Computed values

compound; space group; system; experiment; theory; remark; result
Hf5Si3; P63/mcm, No. 193; Be-for-Si substitution, site fraction 1/12; -; optPBE-vdW; -; average DOS within approximately ±0.4 eV of the Fermi level 0.513 states/eV per atom
SrNi4P2; Cmmm, No. 65; (110) surface, 14.9 Å thick film; -; r²SCAN+rVV10; -; average DOS within approximately ±0.2 eV of the Fermi level 0.787 states/eV per atom
Pt2CuZn; I4/mmm, No. 139; (100) surface, 7.9 Å thick film; -; r²SCAN+SOC; -; average DOS within approximately ±0.2 eV of the Fermi level 0.442 states/eV per atom
YAu2; I4/mmm, No. 139; Cd-for-Au substitution, site fraction 1/18; -; PBEsol; -; average DOS within approximately ±0.4 eV of the Fermi level 0.358 states/eV per atom
jimboite (Mn3B2O6); -; As-for-O substitution (site 2 of 2), site fraction 1/24; -; DD-r²SCANH; not the ground state; "computed highest occupied to lowest unoccupied eigenvalue gap 2.144 eV; net magnetic moment of the simulation cell (spin only) 59 μ_B; max. atomic spin moment ms 4.521 μ_B"
B4AlSbP2As2; Imm2; -; -; BEEF-vdW; doubtful: the cell and its end members may not have kept one structure; enthalpy of mixing ΔH_mix from the Imm2 end members B4AlP3As2 and B4AlSb3As2 23.12 meV atom⁻¹
Sc4RhPd3; P4/mmm, No. 123; Ag-for-Pd substitution (next to 6 Pd and 8 Sc), site fraction 1/12; -; HSE06; -; average DOS within approximately ±0.4 eV of the Fermi level 0.490 states/eV per atom
In4Al2N5P; P3m1; C substituting for N (site 5 of 5), 1 in 15; -; HSE06; -; computed highest occupied to lowest unoccupied eigenvalue gap 0.000 eV
bcc V; -; (11-20) surface, 10.7 Å thick film; bulk V (Im-3m): band gap 0 eV (a metal, no gap); rev-vdW-DF2; -; computed band-gap energy 0.00 eV
HfCoGe; Pnma, No. 62; (001) surface, 10.7 Å thick film; -; PBEsol; -; average DOS within approximately ±0.2 eV of the Fermi level 0.906 states/eV per atom
Co2Ni7; -; film, in (11-20) orientation,, ~8 Å slab cut parallel to {211} of the cubic parent structure, with Al occupying the outermost Ni sites; -; HSE06; doubtful; work function φ 4.35 eV
SrHN; I4mm, No. 107; (110) surface, 10.6 Å thick film; -; r2SCAN; -; surface energy 0.27 J m⁻²